Task: estimate the r²SCAN result for a (100)-oriented Pt<sub>8</sub>Lu surface (I4/mmm, tetragonal).
Answer: surface energy 1.91 J/m²

Task: estimate the LDA result for Ni<sub>8</sub>YCa<sub>3</sub> (R3m, rhombohedral).
Answer: energy of formation -0.30 eV per atom

Task: estimate the MS2 result for BaMg3Ga2 (C2/m).
Answer: calculated band gap 0.00 eV

Q: What does HSE06 give for C<sub>4</sub>H<sub>10</sub>ONBr (P2<sub>1</sub>/c, monoclinic)?
A: The calculated least direct gap is 6.19 eV and the calculated band gap with spin-orbit coupling is 6.10 eV.

Q: What does r²SCAN give for Pt<sub>4</sub>CeCa<sub>3</sub> (I4/mmm, tetragonal)?
A: The calculated band gap is 0.00 eV.

Q: What does r²SCAN give for a (201)-oriented ordered Hf<sub>1.5</sub>Ti<sub>0.5</sub>N surface (C2/m, monoclinic)?
A: The surface energy is 2.10 J/m².

Q: What does a fit to the RPA's screening (on r2SCAN's bands) give for ordered Mg<sub>0.8</sub>Cd<sub>0.2</sub>Se (P3m1, trigonal)?
A: The inverse range of the screening is 1.14 Å⁻¹.

Task: estimate the r²SCAN result for TlAuO2 (R-3m).
Answer: density 10.99 g/cm³, cohesive energy 3.26 eV/atom and states at Fermi level 0.30 per eV per atom

Task: estimate the r2SCAN+U result for scheelite CrLuO<sub>4</sub>.
Answer: volume 11.2 Å³ per atom
When CrLuO4 (I41/amd) is measured, the volume is 12.71 Å³/atom (diffraction).

Q: What does RPBE give for a (100)-oriented Pt<sub>5</sub>Ge<sub>2</sub> surface (C2/c, monoclinic)?
A: The adsorption energy of C by RPBE is 3.50 eV.

Task: estimate the the study of a defect (r2SCAN, against HSE06's band edges) result for a manganese substitutional on indium in ordered In<sub>0.25</sub>Al<sub>0.75</sub>N (Cm, monoclinic).
Answer: defect's formation energy in mid-gap, under the growth that favours it 0.29 eV

Q: What does r²SCAN give for the (120) surface of LiGaO2 (Pna21)?
A: The surface energy is 1.45 J/m².